CsKIn2F6 (No. 7) was studied in r²SCAN, where its calculated direct band gap equals 4.18 eV and its calculated electronic band gap Eg with SOC included equals 4.08 eV.
Within GGA-PBEsol, the Sc2Hf3 (100) surface (No. 63) is found to have a workfunction of 3.1 eV.
TaCu3Po3Se (No. 8) was studied in HSE, where its calculated direct band gap equals 1.41 eV and its calculated electronic band gap Eg with SOC included equals 0.56 eV.
Within r²SCAN+rVV10, Rb2MgSnS4 (I-42m) is found to have a crystallographic density Dx of 3.48 g cm⁻³, a ΔE vs. competing phases of 13 meV per atom and an atomisation energy per atom of 3.64 eV per atom.
Within r²SCAN, HgW2Se2S2 (P63/mmc) is found to have a B0 of 38 GPa.
LaBi2O4Cl (No. 123) was studied in HSE, where its calculated E_gap equals 2.2 eV. In experiments on LaBi2O4Cl (P21/c), the band gap is 2.79 eV (powder, optical absorption edge).
BaPd2Se3 (No. 19) was studied in r²SCAN, where its net spin moment equals 0.0 μ_B/atom.
Within r²SCAN+rVV10, NdBCTe (Cmce) (remark: 4f moments left out) is found to have a net spin moment of 0.0 μ_B/atom.
Within an optimally tuned hybrid with spin-orbit coupling, K3SbS3 (No. 198) is found to have a calculated E_gap of 4.5 eV.
Within r²SCAN, LiAuIn3Pb (No. 63) is found to have a net spin moment of 0.0 μ_B/atom.
stannite Ag2CdGeSe4 (I-42m) was studied in r²SCAN+rVV10, where its net spin moment equals 0.0 μ_B/atom.
Within r²SCAN, HfAl2 (Fd-3m) is found to have a G of 106 GPa and an E-modulus of 250 GPa.
Within r²SCAN+rVV10, Sr7Pb2Ta2N6 (No. 15) is found to have a crystallographic density Dx of 5.68 g cm⁻³, a ΔE vs. competing phases of 135 meV per atom, an atomisation energy per atom of 4.89 eV per atom and a total density of states (TDOS) at EF of 0.08 per eV per atom.
the Cs2SnTe3 (110) surface (No. 2) was studied in r²SCAN, where its E_surf equals 0.1 J m⁻².
Within r²SCAN, Hg2CdZnS4 (P2221) is found to have an electronic dielectric permittivity εel (r2SCAN meta-GGA) of 7.72.
Within r²SCAN, the Ag15Ge2P15N32 (1-12) surface (No. 1) is found to have an E_surf of 1.4 J m⁻².